DFT results

## Hf$_6$W$_6$Bi$_3$Sb in R3, rhombohedral
PET-OMAD-S (machine-learned potential) results
bulk modulus B: 166 GPa

## Co$_3$Pt$_2$Ni$_3$ in P4mm, tetragonal
MACE-MPA-0 (machine-learned potential) results
bulk modulus B: 212 GPa

## CaMgO$_4$ in P2$_1$/c, monoclinic
MACE-MPA-0 (machine-learned potential) results
bulk modulus B: 111 GPa

## Zn3SSeTe in P3m1
MACE-MPA-0 (machine-learned potential) results
bulk modulus B: 50 GPa

## ordered Sn$_{0.5}$Si$_{2.5}$C in Amm2, orthorhombic
GFN1-xTB (tight binding) results
bulk modulus B: 115 GPa

## Ti$_2$NCl in P-3m1, trigonal
PBEsol results
bulk modulus B: 138 GPa

## Hf$_2$TaC$_3$ in P-3m1, trigonal
PBEsol results
bulk modulus B: 285 GPa

## ordered SrHf$_{0.5}$Zr$_{0.5}$O$_3$ in P4/mmm, tetragonal
PBE results
bulk modulus B: 158 GPa

## Tl$_3$AlGa$_2$Se$_5$Te in Cm, monoclinic
PBE+D3(BJ) results
bulk modulus B: 27 GPa

## zinc-blende gallium(III) phosphide
LDA results
bulk modulus B: 88 GPa
expt.: bulk modulus 88.7 GPa

## Sn2GeSe6 in C2/m
SevenNet-0+D3(BJ) (machine-learned potential) results
bulk modulus B: 24 GPa

## HfCoNiSi$_2$ in C2/m, monoclinic
MACE-MPA-0 (machine-learned potential) results
bulk modulus B: 172 GPa

## Al6CoNi2 in P-31m
PET-OMat-S (machine-learned potential) results
bulk modulus B: 115 GPa

## HfSnS$_2$Se$_2$ in Pm, monoclinic
PBE+D3(BJ) results
bulk modulus B: 33 GPa

## PtPdNi2Ge4 in Pm
PET-OMat-S (machine-learned potential) results
bulk modulus B: 131 GPa

## BiSbSeTe$_2$ in R3m, rhombohedral
PET-OMat-S+D3(BJ) (machine-learned potential) results
bulk modulus B: 44 GPa

## ordered KLiHf$_{0.5}$Ti$_{0.5}$N$_2$ in I-42m, tetragonal
PBEsol results
bulk modulus B: 66 GPa

## In$_4$Al$_2$As$_3$N$_3$ in Cm, monoclinic
PET-MAD-S 1.6 (machine-learned potential) results
bulk modulus B: 92 GPa

## K2SeS2 in Cmc21
PBEsol results
bulk modulus B: 20 GPa

## In2Al3P5 in Imm2
PBEsol results
bulk modulus B: 78 GPa

## Ca$_6$SnPbO$_2$ in Fm-3m, cubic
MACE-MPA-0 (machine-learned potential) results
bulk modulus B: 57 GPa

## TaNiAl2 in I-4m2
PET-OMat-S (machine-learned potential) results
bulk modulus B: 145 GPa

## Ba6PbSnO2 in P4/mmm
SevenNet-0+D3(BJ) (machine-learned potential) results
bulk modulus B: 42 GPa

## InGaAlAs$_3$ in P3m1, trigonal
PET-OMat-S (machine-learned potential) results
bulk modulus B: 57 GPa

## ordered Sn$_{0.625}$Si$_{0.375}$ in P-43m, cubic
r²SCAN results
bulk modulus B: 57 GPa

## MoGeSi in I4mm, tetragonal
PET-OMat-S (machine-learned potential) results
bulk modulus B: 175 GPa

## ordered Sc$_{0.5}$In$_{0.375}$Al$_{0.125}$N in Cm, monoclinic
PET-MAD-S 1.6+D3(BJ) (machine-learned potential) results
bulk modulus B: 209 GPa

## ordered Al$_{0.625}$In$_{0.375}$P$_{0.75}$As$_{0.25}$ in C2, monoclinic
PET-MAD-S 1.6+D3(BJ) (machine-learned potential) results
bulk modulus B: 72 GPa

## Nb6PtAu in Pm-3
PBE results
bulk modulus B: 196 GPa

## NaLaO2 in I41/amd
PBE results
bulk modulus B: 83 GPa

## CsSnICl$_2$ in P4/mmm, tetragonal
optB88-vdW results
bulk modulus B: 21 GPa

## ordered AgCl$_{0.6}$Br$_{0.4}$ in Immm, orthorhombic
GFN1-xTB (tight binding) results
bulk modulus B: 58 GPa